{"compound": "NaGdRu4P4", "space_group": "P4/mmm", "method": "r²SCAN", "atomic volume [Å³ per atom]": 15.8}
{"compound": "AgCsO", "space_group": "#63", "method": "r²SCAN", "atomic volume [Å³ per atom]": 30.0, "expt.": "AgCsO (I4/m): volume = 27.01 Å³/atom (diffraction)"}